| compound | symmetry | theory | result | observed |
|---|---|---|---|---|
| tetragonal intermetallic YScPt₂ | P4/mmm | DFT (r2SCAN) | mean imaginary part of the interband dielectric function from 800 to 2500 nm 9.7 | - |
| Mg4Rh2GaAl | P-6m2 | DFT (r2SCAN) | n(Rh 4d) per atom summed over filled states 8.8; occupied Rh 4d band centre relative to EF -2.47 eV; n(Ga 4s) per atom summed over filled states 1.4; occupied Ga 4s band centre relative to EF -6.62 eV; n(Ga 4p) per atom summed over filled states 2.8; occupied Ga 4p band centre relative to EF -2.87 eV | - |
| orthorhombic intermetallic Sc₁₁Pd₄Au₉ | Cmmm | DFT (r2SCAN) | plasma frequency 3.59 eV; rms electron group velocity at EF 3.92 ×10⁵ m/s; ρ0λ product 16.6 ×10⁻¹⁶ Ω m²; smallest principal plasma frequency 2.75 eV; largest principal value of ωp 4.66 eV; ρ0λ along the best axis 11.4 ×10⁻¹⁶ Ω m² | - |
| Bi2NiTcO6 | P21/c | r2SCAN+U | calculated direct gap Eg^dir 2.02 eV; calculated E_gap with SO coupling 0.98 eV | - |
| orthorhombic magnesium zinc molybdenum oxide (MgZnMoO₄) | Imma | r2SCAN+U | hydrostatic pressure coefficient of the energy gap -3.7 meV/GPa; calculated band gap volume deformation potential 0.60 eV; calculated direct band gap deformation potential ∂Eg,dir/∂ln V 0.13 eV; logarithmic volume derivative of the magnetic moment 0.47; bulk modulus of elasticity 161 GPa | - |
| trigonal lithium manganese zirconium selenide (LiMn₂ZrSe₆) | P3̄m1 | r2SCAN+rVV10 | Mn-3d N(EF) per eV per Mn atom 0.28; Zr-4d N(EF) per eV per Zr atom 0.076; Se-4p N(EF) per eV per Se atom 0.23 | - |
| Zr2NbSe4 | C2/m | DFT (r2SCAN) | elastic constant C46 16.1 GPa | - |
| monoclinic Cs₂Ca₂P₆O₁₈·2H₂O | P2₁/c | DFT (r2SCAN) | hole mass 8° off the c-axis 24 m0; mh* along b 26 m0 | - |
| orthorhombic intermetallic Fe₂Rh₃Al | Cmmm | DFT (r2SCAN) | total magnetic moment per atom 1.46 μB/atom | - |
| trigonal palladium iridium fluoride (PdIrF₆) | P3̄1c | DFT (r2SCAN) | me*[001] 9.0 m0 | - |
| 6H-ZnSe | P6₃mc | r2SCAN shifted to the HSE06 gap | static refractive index n(0) 2.46; optical dielectric constant 6.04; refractive index at 589 nm 2.62; long-wavelength refractive-index anisotropy 0.005; birefringence at 589 nm 0.004; direct optical absorption onset E_onset at 1 μm⁻¹ 2.47 eV | ZnSe (F-43m): refractive index 2.44 (at 2300 nm), electronic permittivity 5.9 |
| orthorhombic barium actinium neptunium nitride (BaAc₂NpN₅) | Immm | DFT (r2SCAN) | me*[001] 5.5 m0; conduction-band effective mass along a 7.2 m0; effective mass of electrons along the crystallographic b axis 12 m0 | - |